Computed values

LaYH4 [P4/nmm], 2 + 2 superlattice | r2SCAN meta-GGA | density of states within about 0.4 eV of the Fermi level 0.256 states/eV per atom
GaAgY₄ [P4/mmm, tetragonal] | r2SCAN meta-GGA | resistivity at 300 K 138 μΩ cm
NbTaZrHfGe₂ [C2/c, monoclinic] | mBEEF | formation energy -0.7 eV per atom
Al₂GaPSb₂ [P3m1, trigonal] | HSE06 hybrid DFT | calculated smallest direct gap 0.215 eV
Pb₅CdSe₆ [C2/m, monoclinic] | r2SCAN meta-GGA | volume 28 Å³ per atom
RuLiO3 [Pmmm] | RPA@r2SCAN | formation energy -1.1 eV per atom
Bi₃Sn₂Zn₂As [C2, monoclinic] | r2SCAN meta-GGA | bulk modulus 44 GPa
La2W4Si3GeC2 [I4mm] | r2SCAN+SOC | volume 17 Å³ per atom
IrSe₂ [P4₂/mnm, tetragonal] | HSE06 hybrid DFT (remark: without LO-TO splitting) | highest zone-center phonon frequency 289 cm⁻¹
NaLaTe2 [R-3m] | PBEsol+D3(BJ) | volume 31 Å³ per atom
L12 Pt₃Hf [Pm3̄m, cubic], -0.75% isotropic strain within the (001) plane | r2SCAN meta-GGA | volume 16 Å³ per atom [measured: unstrained Pt3Hf (P63/mmc): volume = 15.83 Å³/atom (diffraction)]
CuAg₅ [P3̄m1, trigonal] | optPBE-vdW | density of states within about 0.2 eV of the Fermi level 0.278 states/eV per atom
Ni₂Rh₃ [C2/m, monoclinic] | r2SCAN meta-GGA | volume 12 Å³ per atom
TaCuNi [P63/mmc] | PET-OMat-S (machine-learned potential) (remark: doubtful: the cell is unstable against strain in DFT) | elastic constant C11 223.4 GPa | elastic constant C12 223.6 GPa | elastic constant C13 115.2 GPa | elastic constant C33 312.0 GPa | elastic constant C44 38.68 GPa
CdRbAs [P4/nmm, tetragonal], lattice fixed to that of KCdAs | LAK | calculated band gap 0.9 eV
Ag₃Ni [P4/mmm, tetragonal] | EAM (force field) | volume 16 Å³ per atom